First-principles data

SevenNet-l3i5 (machine-learned potential) gives Bi1 Ni2 Sb1 (P-6m2, No. 187) a volume of 18.6 Å³ per atom.
MACE-MPA-0 (machine-learned potential) gives ordered Cs0.5Rb0.5O (Imm2, No. 44) a volume of 25.9 Å³ per atom.
PBE gives ordered AuBr0.5Cl0.5 (I4_1md, No. 109) a volume of 30.2 Å³ per atom.
r²SCAN predicts that Sc6In2CN (Fm-3m) has a volume of 18.2 Å³ per atom.
PET-OMAD-S+D3(BJ) (machine-learned potential) gives WSSe (Imm2) a volume of 17.8 Å³ per atom.
MACE-MPA-0+D3(BJ) (machine-learned potential) gives ordered Hf0.5Ti0.5O2 (P2/c, No. 13) (remark: doubtful: it relaxed to a cell whose proportions differ from the given one's by over 8%) a volume of 10.5 Å³ per atom.
PBEsol gives Al2 N5 Ti3 (C2/m, No. 12) a volume of 8.9 Å³ per atom.
PBEsol gives Al1 N1 O4 (P2_1, No. 4) a volume of 11.1 Å³ per atom.
PBEsol gives copper tantalum selenide (Cu3TaSe4) (P-43m, No. 215) a volume of 21.7 Å³ per atom.
r²SCAN predicts that Ag10 P1 S8 Sb1 (Cm, No. 8) has a volume of 20.8 Å³ per atom.
SevenNet-0 (machine-learned potential) gives Ge1 Mg1 Mn1 (P4/nmm, No. 129) a volume of 16.2 Å³ per atom. Experimentally, it has a volume of 17.21 Å³/atom (diffraction).
rigid-ion Morse (force field) gives Mg2SnO4 (Pbam) a volume of 11.2 Å³ per atom.
Tersoff (force field) gives Si3C (R3m) a volume of 14.5 Å³ per atom.
LDA gives ordered In0.2Ga0.8As (Imm2, No. 44) a volume of 23.2 Å³ per atom.
PBE gives Ag2 O2 Pd1 (Immm, No. 71) a volume of 14.2 Å³ per atom. Experiment gives Ag2 O2 Pd1 (Immm) a volume of 13.56 Å³/atom (diffraction).
PET-OMat-S (machine-learned potential) predicts that orthorhombic zinc germanium dinitride (Pna2_1, No. 33) has a volume of 11.7 Å³ per atom. Experimentally, it has a volume of 11.40 Å³/atom (diffraction).
MACE-MPA-0 (machine-learned potential) predicts that Hf3 Pd12 Th1 (P-3m1, No. 164) has a volume of 16.8 Å³ per atom.
PET-MAD-S 1.6+D3(BJ) (machine-learned potential) predicts that Ca1 F4 Mg1 (Pmmn, No. 59) has a volume of 11.6 Å³ per atom.
r²SCAN predicts that TiWO4 (P-421m) has a volume of 10.9 Å³ per atom.
PBE gives strontium cerium oxide (SrCeO3) (P3m1, No. 156) a volume of 15.7 Å³ per atom.
PBEsol gives cristobalite-type BPO4 (I-4) a volume of 10.7 Å³ per atom. When it is measured, the volume is 10.38 Å³/atom (diffraction).
PET-OMAD-S (machine-learned potential) gives WC-type molybdenum monophosphide a volume of 14.1 Å³ per atom. Experimentally, it has a volume of 14.35 Å³/atom (diffraction).
PBEsol gives Y2Al2GeSi (Amm2) a volume of 19.5 Å³ per atom.
PBE predicts that yttrium monoaluminate (YAlO3) (R32, No. 155) has a volume of 11.6 Å³ per atom. Experiment gives YAlO3 (P63/mmc) a volume of 12.34 Å³/atom (diffraction).